Computed values

Measurements on ZrO2 (P42/nmc) find a band gap of 5.8 eV (tetragonal). r²SCAN gives ZrO2 [P42/nmc] a computed width of the largest electronic gap close to E_F of 4.572 eV and a computed HOMO-LUMO energy gap ΔE_HL of 4.572 eV.
HSE gives SrSnS3 [Pnma] a computed width of the largest electronic gap close to E_F of 1.451 eV and a computed HOMO-LUMO energy gap ΔE_HL of 1.451 eV.
PET-OMat-S (machine-learned potential) predicts that the Sb_Te defect (site 4 of 8) in ordered W0.5Mo0.5Te2 [Pm] (on 1 of 16 sublattice sites) (remark: doubtful: it includes the strain energy of another functional's geometry) has a substitutional energy of 1.0 eV.
PET-OMat-S (machine-learned potential) predicts that TiNiGe2 [Pmn21] has a wavenumber of the lowest-lying optical phonon at the Brillouin zone centre (negative if imaginary) of 62.98 cm⁻¹.
PET-OMat-S (machine-learned potential) predicts that a (001)-oriented surface of scheelite-type PWO [I41/a] (11.9 Å thin film) has a surface energy γ of 0.2 J/m².
GGA-PBE gives a (11-20)-oriented surface of ordered Zr0.5Ti0.5N [R-3m] (6.3 Å thin film) an average nearest-neighbour interatomic distance of 2.062 angstrom, a z_max − z_min of the slab's atomic positions of 4.768 angstrom and a shortest nearest-neighbor distance of 1.959 angstrom.
r²SCAN gives the (001) surface of ZrNi4As2 [P42/mnm] (7.4 Å film) a density of states within about 0.2 eV of the Fermi energy of 0.769 states/eV per atom.
GGA-PBEsol predicts that a (100)-oriented surface of Au2Cu2InSn [I4mm] (6.0 Å thin film) has a WF of 4.6 eV.
AM05 gives the (001) surface of AgAsO2 [C2] (12.6 Å film) a computed band gap of 2.3 eV.
DFT-LDA gives a neutral Ga vacancy (site 2 of 3) in Ga3Al3PSb5 [P3m1] (36-atom cell, from the pure elements) (remark: doubtful) a formation energy E_f of 1.9 eV.
PBE+D3(BJ) predicts that In2SeS [R3m] has a directionally averaged hole effective mass (harmonic mean) of 0.212 m₀.
vdW-DF gives the V_Li^0 defect (next to 3 Ge, 4 Hg, 4 Li and 3 Mg) in Li4MgHg2Ge [R3m] (supercell size: 32 atoms, reference: pure elements) (remark: doubtful: it includes the strain energy of another functional's geometry) a formation energy E_f of 0.8 eV.
HSE06@PBE predicts that an ultrathin sheet of Bi2SeTe2 has a computed band gap of 1.3 eV.
r²SCAN gives Si substituting for Al (site 2 of 4) in InGaAl2N4 [Cm] (1 in 8) a substitutional energy of 2.3 eV.
GGA-PBE predicts that YScTa2O8 [P2] has a computed width of the largest electronic gap close to E_F of 4.161 eV and a computed HOMO-LUMO energy gap ΔE_HL of 4.161 eV.
r²SCAN predicts that TiWO4 [Pc] has a density of states within about 0.4 eV of the Fermi energy of 0.479 states/eV per atom.
GGA-PBEsol predicts that ordered AgInTe1.5Se0.5 [Fmm2] has an average distance from Se to its 4 nearest neighbors of 2.624 angstrom.
GGA-PBEsol predicts that a (11-20)-oriented surface of TiHfCN [R3m] (6.3 Å thin film) has a WF of 3.5 eV.
HSE06@PBE gives a (11-20) film of CdHgS2 (about 8 Å thick ({110} on the underlying cubic axes)) a computed band gap of 1.9 eV.
MS2 predicts that a neutral F vacancy (site 4 of 4) in a sheet of BaPbSn2F8 (24-atom cell) (remark: doubtful) has an ionization potential (IP) of 3.8 eV.
GGA-PBE predicts that a slab cut parallel to the (001) plane of lanthanum monoselenide (around 9 angstroms thick, outermost lanthanum swapped out for scandium) has an average nearest-neighbour interatomic distance of 2.824 angstrom, a thickness excluding van der Waals radii of 6.128 angstrom and a d_NN between a substituted site and the rest of the film of 2.588 angstrom.
DFT-LDA gives an ultrathin sheet of ordered AlSe0.5S0.5 [R3m] (number of layers: 4) (remark: doubtful) a conduction band minimum below the vacuum level of 4.4 eV.
GFN1-xTB (tight binding) gives GaAl5As5P [Pmm2] an arithmetic mean of the Voigt and Reuss shear moduli of 30.13 GPa, an E_VRH of 78.49 GPa, a highest Γ-point phonon frequency of the simulation cell of 413.8 cm⁻¹, an alloy formation enthalpy from the Pmm2 parent compounds GaAl5As6 and GaAl5P6 of -11.68 meV per atom, a ν_VRH of 0.302 and a calculated Vickers hardness (empirical relation) of 4.550 GPa.
rVV10 gives an ultrathin sheet of 3R-molybdenum diselenide (1-layer slab) an effective mass of electrons of 0.56 m₀.
GGA-PBE predicts that the In_Ba defect (site 2 of 2) in Ba3Zr2HfO9 [P-3m1] (on 1 of 6 sublattice sites) has a substitutional energy of 5.2 eV.
PET-OMat-S (machine-learned potential) predicts that the V_Zn^0 defect (site 4 of 6) in Zn6SSe5 [P1] (supercell size: 24 atoms, reference: pure elements) has a formation energy E_f of 3.2 eV.
GGA-PBEsol gives a (100)-oriented surface of GaAl2N2As [I-4m2] (5.1 Å thin film) a computed band gap of 0.0 eV.
r²SCAN gives a sheet of PbBr2 [P63mc] (2 layers) a conduction band minimum below the vacuum level of 4.1 eV.
Experimentally, Pd (Fm-3m) has a plasma energy of 5.46 eV (Drude fit by eye to infrared optical constants). GGA-PBE predicts that Pd [Fm-3m] has a directionally averaged bare plasma frequency of 7.459 eV and a bulk resistivity × MFP, directional mean of 4.120 10⁻¹⁶ Ω m².
DFT-LDA gives a (100)-oriented surface of HfSnO4 [Cmmm] (10.2 Å thin film) (remark: doubtful: it includes the strain energy of another functional's geometry) a surface energy γ of 1.3 J/m².
Experiment gives bulk CdI2 (phase not stated) a band gap of 3.1 eV (bulk). PBE0@PBE predicts that a sheet of 24H-CdI2 [P3m1] (1 layer) has a computed band gap of 4.1 eV.
GGA-PBE predicts that In3GaP3As [Cm] has a V/N of 26 A^3/atom.